Simulation summary

HSE06@PBE run on orthorhombic perovskite potassium niobate, ε_biax = +1% in the (100) plane finished: calculated min. direct gap = 4.835 eV
DFT (PBEsol) run on As₂S₃ (arsenic(III) sulfide), free-standing 2D crystal, uniaxial ΔL/L_0 = +1% along the in-plane direction orthogonal to a shortest lattice vector finished: calculated band gap = 2.2 eV
PBE0@PBE run on wurtzite aluminum phosphide finished: calculated min. direct gap = 3.945 eV [experimental value: AlP (zincblende, F-43m): smallest direct gap 3.63 eV (at zone centre, extrapolated to 0 K)]
DFT (PBEsol) run on TiTa₃ (R3̄m) finished: atomic volume = 17 Å3/atom
MACE-MPA-0 (machine-learned potential) run on BaPbO₂S (P4/mmm) (remark: without LO-TO splitting) finished: highest-frequency Γ mode without LO–TO splitting = 358 cm⁻¹
SevenNet-l3i5 (machine-learned potential) run on BaPbHf2O6 (P4/mmm), -1% biaxial strain in the (001) plane finished: atomic volume = 14 Å3/atom
r2SCAN meta-GGA run on LiH (lithium hydride) (Fm3̄m), +3% [110] uniaxial strain finished: atomic volume = 8 Å3/atom [experimental value: unstrained LiH (Fm-3m): volume 8.45 Å³/atom (diffraction)]
revPBE run on brannerite cadmium metavanadate, ε_biax = +3% in the (010) plane finished: hole effective mass (harmonic mean over directions) = 1.297 m₀
DFT (PBE) run on SnGeSi₆O₁₆ (C2), ε_biax = +2% in the (010) plane finished: electron effective mass = 0.83 m₀
PET-OMat-S (machine-learned potential) run on Co₄Fe₂AlGe (P4/nmm) finished: single-crystal elastic constant C44 = 122.2 GPa, polycrystalline Poisson's ratio ν (Hill average) = 0.310, longitudinal sound velocity v_l (polycrystalline) = 6.118 km s⁻¹, transverse wave speed c_T in a polycrystalline solid = 3.208 km s⁻¹, elastic-constant Debye temperature T_D = 471.0 K
DFT-LDA run on TiSi (titanium monosilicide) (Cmmm), input structure: Cmmm, No. 65 finished: density of states within about 0.2 eV of the Fermi energy = 0.551 states/eV per atom, total energy with respect to the Pnma structure = 228.8 meV per atom
DFT (PBE) run on SbAl2PAs2 (Cm) (remark: doubtful: the gap is so narrow that the bands may be crossed or inverted) finished: calculated min. direct gap = 1.103 eV
HSE06 hybrid DFT run on Mn₂AsCl (Cm), using the Mn₂PCl cell parameters finished: largest atomic spin magnetic moment = 3.754 Bohr magnetons
PBE+D3(BJ) run on NbSe₂Br₂ (C2/m) finished: calculated band gap = 0.6 eV
HSE06 hybrid DFT run on SnTe₅ (Cmcm) finished: calculated band gap = 0.0 eV
DFT (PBEsol) run on VCrB₇C (Pm), ε_biax = +2.25% in the (001) plane finished: density of states within about 0.2 eV of the Fermi energy = 0.144 states/eV per atom, strain energy per atom = 14.37 meV per atom, ⟨σ_∥⟩ (tension positive) = 13.21 GPa